- WS2 (P63/mmc), +1.5% biaxial strain in the (0001) plane: LDA calculated band gap 0.82 eV [observed: unstrained WS2 (2H, P63/mmc): band gap 1.35 eV (single crystal, 300 K, indirect, optical absorption)]
- cubic LaAlO3 (Pm-3m): HSE06@PBE calculated band gap 5.17 eV [observed: LaAlO3 (R-3c): band gap 5.6 eV (single crystal, optical measurement)]